Simulation summary

NbCoNiAl (F-43m), at 6 GPa | DFT (r2SCAN) | unit-cell edge length a: 5.903 Å | density ρ: 7.672 g/cm3 | average nearest-neighbor distance: 2.556 Å | shortest Al–neighbor distance in the first coordination shell: 2.556 Å | largest Al–ligand distance in the first coordination shell: 2.556 Å | ΔV/V: -2.974 %
rhombohedral ZnIn2S4 (R3m), +1% biaxial strain in the (0001) plane | HSE06+D3 | unit-cell edge length a: 3.917 Å | lattice parameter c: 36.45 Å | density ρ: 4.354 g/cm3 | average nearest-neighbor distance: 2.440 Å | shortest Zn–neighbor distance in the first coordination shell: 2.312 Å | largest Zn–ligand distance in the first coordination shell: 2.614 Å [experimental value: unstrained ZnIn2S4 ((III)a layered polytype, R3m): a = 3.85, c = 37.02 Å (300 K), density 4.38 g/cm³]
triclinic C6H4ClNO2 (P1), under an applied pressure of 1 GPa | r2SCAN+D3(BJ) | unit-cell edge length a: 3.535 Å | cell length b: 6.754 Å | lattice parameter c: 6.861 Å | density ρ: 1.834 g/cm3 | average nearest-neighbor distance: 1.204 Å | shortest N–neighbor distance in the first coordination shell: 1.328 Å [experimental value: C6H4ClNO2 (P1): a = 3.678, b = 6.937, c = 7.037 Å (single crystal, 90 K, single-crystal X-ray diffraction, on the paper's own axes)]
orthorhombic intermetallic Cu5Ga (Cmmm), (001)-plane biaxial strain: -1% | DFT (r2SCAN) | unit-cell edge length a: 3.622 Å | cell length b: 10.58 Å | lattice parameter c: 3.711 Å | density ρ: 9.050 g/cm3 | average nearest-neighbor distance: 2.517 Å | shortest Cu–neighbor distance in the first coordination shell: 2.493 Å
TiRuO3 (R-3) | DFT (r2SCAN) | unit-cell edge length a: 5.265 Å | lattice parameter c: 12.98 Å | density ρ: 6.297 g/cm3 | average nearest-neighbor distance: 1.991 Å
rhombohedral Al2GaB2Sb5 (R3m), ε_[0001] = -0.5%, uniaxial | DFT (r2SCAN) | unit-cell edge length a: 4.106 Å | lattice parameter c: 50.62 Å | density ρ: 5.083 g/cm3 | average nearest-neighbor distance: 2.446 Å | shortest Ga–neighbor distance in the first coordination shell: 2.569 Å | largest Ga–ligand distance in the first coordination shell: 2.614 Å
tetragonal intermetallic Ir2ZnGa (P4/mmm) | DFT (r2SCAN) | unit-cell edge length a: 3.008 Å | lattice parameter c: 6.023 Å | density ρ: 15.83 g/cm3 | average nearest-neighbor distance: 2.599 Å
GaMo2C MAX phase (P63/mmc) | DFT (r2SCAN) | unit-cell edge length a: 3.055 Å | lattice parameter c: 13.09 Å | density ρ: 8.586 g/cm3 | average nearest-neighbor distance: 2.273 Å | shortest Ga–neighbor distance in the first coordination shell: 2.748 Å | largest Ga–ligand distance in the first coordination shell: 3.055 Å [experimental value: a = 3.01, c = 13.18 Å (powder), density 8.79 g/cm³ (theoretical density from lattice parameters)]
orthorhombic scandium oxide Sc2O (Fddd) | DFT (r2SCAN) | unit-cell edge length a: 6.179 Å | cell length b: 6.179 Å | lattice parameter c: 9.747 Å | density ρ: 3.780 g/cm3 | average nearest-neighbor distance: 2.191 Å | Sc–neighbour distance averaged over the 3 closest atoms: 2.216 Å
trigonal AlIn5As2Sb4 (P3m1) | DFT (r2SCAN) | unit-cell edge length a: 4.485 Å | lattice parameter c: 22.00 Å | density ρ: 5.364 g/cm3 | average nearest-neighbor distance: 2.705 Å | shortest Al–neighbor distance in the first coordination shell: 2.453 Å | largest Al–ligand distance in the first coordination shell: 2.665 Å
tetragonal intermetallic NbIrCo2 (P4/mmm) | DFT (r2SCAN) | unit-cell edge length a: 3.728 Å | lattice parameter c: 3.696 Å | density ρ: 13.03 g/cm3 | average nearest-neighbor distance: 2.625 Å | shortest Ir–neighbor distance in the first coordination shell: 2.625 Å | largest Ir–ligand distance in the first coordination shell: 2.636 Å
rhombohedral hafnium zinc nitride Hf2ZnN (R-3m), (0001)-plane biaxial strain: +1.2% | DFT (r2SCAN) | unit-cell edge length a: 3.253 Å | lattice parameter c: 20.42 Å | density ρ: 11.62 g/cm3 | average nearest-neighbor distance: 2.403 Å | shortest N–neighbor distance in the first coordination shell: 2.248 Å | largest N–ligand distance in the first coordination shell: 2.248 Å
trigonal SnGeSi4 (P3m1), under an applied pressure of 2 GPa | DFT (r2SCAN) | unit-cell edge length a: 3.970 Å | lattice parameter c: 9.770 Å | density ρ: 3.782 g/cm3 | average nearest-neighbor distance: 2.392 Å | shortest Si–neighbor distance in the first coordination shell: 2.326 Å | largest Si–ligand distance in the first coordination shell: 2.569 Å
orthorhombic intermetallic VPd (Pmma), ε_[100] = +1.5%, uniaxial | DFT-PBEsol | unit-cell edge length a: 4.387 Å | cell length b: 2.644 Å | lattice parameter c: 4.734 Å | density ρ: 9.517 g/cm3 | average nearest-neighbor distance: 2.644 Å | shortest Pd–neighbor distance in the first coordination shell: 2.644 Å
triclinic TlAgNa2Br3Cl3 (P1) | DFT (r2SCAN) | unit-cell edge length a: 6.999 Å | cell length b: 7.086 Å | density ρ: 4.268 g/cm3 | average nearest-neighbor distance: 2.700 Å
orthorhombic LaBrI2 (Cmcm), (010)-plane biaxial strain: -3% | HSE06+D3 | unit-cell edge length a: 4.214 Å | cell length b: 14.40 Å | lattice parameter c: 9.642 Å | density ρ: 5.365 g/cm3 | average nearest-neighbor distance: 3.104 Å | shortest I–neighbor distance in the first coordination shell: 3.268 Å
WAlO4 (C2/m), -1% biaxial strain in the (010) plane | hybrid DFT (HSE06) | unit-cell edge length a: 9.005 Å | cell length b: 5.743 Å | lattice parameter c: 4.507 Å | density ρ: 7.838 g/cm3 | average nearest-neighbor distance: 1.880 Å | shortest W–neighbor distance in the first coordination shell: 1.886 Å [experimental value: WAlO4 (C2/m): a = 9.069, b = 5.705, c = 4.541 Å (X-ray diffraction, on the paper's own axes); unstrained WAlO4 (C2/m): density 7.69 g/cm³ (single crystal)]
rhombohedral CaSrAsCl (R3m) | DFT (r2SCAN) | unit-cell edge length a: 4.399 Å | lattice parameter c: 20.82 Å | density ρ: 3.400 g/cm3 | average nearest-neighbor distance: 3.006 Å
rhombohedral BSe (R-3m), under an applied pressure of 1 GPa | r2SCAN+D3(BJ) | unit-cell edge length a: 3.242 Å | lattice parameter c: 20.75 Å | density ρ: 4.737 g/cm3 | average nearest-neighbor distance: 1.881 Å | shortest B–neighbor distance in the first coordination shell: 1.677 Å | largest B–ligand distance in the first coordination shell: 1.677 Å
wurtzite GaP, under an applied pressure of 2 GPa | DFT (r2SCAN) | unit-cell edge length a: 3.814 Å | lattice parameter c: 6.293 Å | density ρ: 4.219 g/cm3 | average nearest-neighbor distance: 2.341 Å | shortest Ga–neighbor distance in the first coordination shell: 2.341 Å | largest Ga–ligand distance in the first coordination shell: 2.351 Å [experimental value: GaP (P63mc): a = 3.839, c = 6.34 Å (nanostructure, powder X-ray diffraction); GaP (zincblende, F-43m) at ambient pressure: density 4.13 g/cm³ (300 K)]
orthorhombic cadmium zinc sulfide Cd2ZnS3 (Cmc21) | DFT (r2SCAN) | unit-cell edge length a: 4.016 Å | cell length b: 21.16 Å | lattice parameter c: 6.581 Å | density ρ: 4.588 g/cm3 | average nearest-neighbor distance: 2.438 Å
monoclinic barium calcium tungsten oxide Ba2CaWO6 (C2/m) | DFT (r2SCAN) | unit-cell edge length a: 10.28 Å | cell length b: 5.933 Å | lattice parameter c: 5.962 Å | density ρ: 6.656 g/cm3 | average nearest-neighbor distance: 2.131 Å | conventional-cell β: 125.3 °
tetragonal tantalum molybdenum aluminum nitride Ta2MoAlN2 (P4/nmm) | DFT-PBEsol | unit-cell edge length a: 3.055 Å | lattice parameter c: 15.52 Å | density ρ: 11.75 g/cm3 | average nearest-neighbor distance: 2.190 Å
monoclinic intermetallic VAu5 (P2/m), (001)-plane biaxial strain: -0.75% | DFT (r2SCAN) | unit-cell edge length a: 4.145 Å | cell length b: 4.006 Å | lattice parameter c: 6.533 Å | density ρ: 16.71 g/cm3 | average nearest-neighbor distance: 2.844 Å | shortest V–neighbor distance in the first coordination shell: 2.841 Å
hexagonal Hf2SiO (P63/mmc), (0001)-plane biaxial strain: +1% | DFT (r2SCAN) | unit-cell edge length a: 3.059 Å | lattice parameter c: 14.46 Å | density ρ: 11.37 g/cm3 | average nearest-neighbor distance: 2.424 Å | shortest Si–neighbor distance in the first coordination shell: 2.760 Å | largest Si–ligand distance in the first coordination shell: 3.059 Å
LiMgPtSb (F-43m) | DFT-PBEsol | unit-cell edge length a: 6.459 Å | density ρ: 8.579 g/cm3 | average nearest-neighbor distance: 2.797 Å [experimental value: a = 6.308 Å (filled zincblende type)]
wurtz-stannite Cu2MgSiSe4, ε_[010] = +1.2%, uniaxial | DFT (r2SCAN) | unit-cell edge length a: 7.916 Å | cell length b: 6.863 Å | lattice parameter c: 6.499 Å | density ρ: 4.660 g/cm3 | average nearest-neighbor distance: 2.360 Å | shortest Mg–neighbor distance in the first coordination shell: 2.563 Å [experimental value: Cu2MgSiSe4 (Pmn21): a = 7.953, b = 6.797, c = 6.507 Å (single crystal, 293 K, single-crystal X-ray diffraction, on the paper's own axes); unstrained Cu2MgSiSe4 (orthorhombic, Pmn21): density 4.676 g/cm³ (single crystal, calculated from X-ray cell)]
tetragonal strontium magnesium palladium germanide SrMgPdGe2 (I-4m2) | DFT (r2SCAN) | unit-cell edge length a: 4.315 Å | lattice parameter c: 11.17 Å | density ρ: 5.806 g/cm3 | average nearest-neighbor distance: 2.723 Å | shortest Ge–neighbor distance in the first coordination shell: 2.509 Å | largest Ge–ligand distance in the first coordination shell: 2.649 Å
orthorhombic tungsten indium gallium oxide W2InGaO8 (Imm2), under an applied pressure of 1.5 GPa | DFT (r2SCAN) | unit-cell edge length a: 6.574 Å | cell length b: 6.578 Å | lattice parameter c: 6.241 Å | density ρ: 8.369 g/cm3 | average nearest-neighbor distance: 1.957 Å | shortest O–neighbor distance in the first coordination shell: 1.907 Å
Ti3Pt (Pm-3n), -2% biaxial strain in the (111) plane | DFT (r2SCAN) | unit-cell edge length a: 4.993 Å | density ρ: 9.047 g/cm3 | average nearest-neighbor distance: 2.560 Å | shortest Pt–neighbor distance in the first coordination shell: 2.749 Å | largest Pt–ligand distance in the first coordination shell: 2.833 Å | strain component in the direction normal to (111): 2.195 % [experimental value: unstrained Ti3Pt (Pm-3n): a = 5.03 Å (diffraction)]
monoclinic SnMgP2O8 (C2/m), (100)-plane biaxial strain: -0.5% | DFT (r2SCAN) | unit-cell edge length a: 7.942 Å | cell length b: 5.239 Å | lattice parameter c: 6.525 Å | density ρ: 4.074 g/cm3 | average nearest-neighbor distance: 1.606 Å | shortest Mg–neighbor distance in the first coordination shell: 1.965 Å
trigonal BaSbAsO6 (P312) | hybrid DFT (HSE06) | unit-cell edge length a: 5.106 Å | lattice parameter c: 5.819 Å | density ρ: 5.434 g/cm3 | average nearest-neighbor distance: 1.953 Å | shortest O–neighbor distance in the first coordination shell: 1.843 Å | largest O–ligand distance in the first coordination shell: 1.982 Å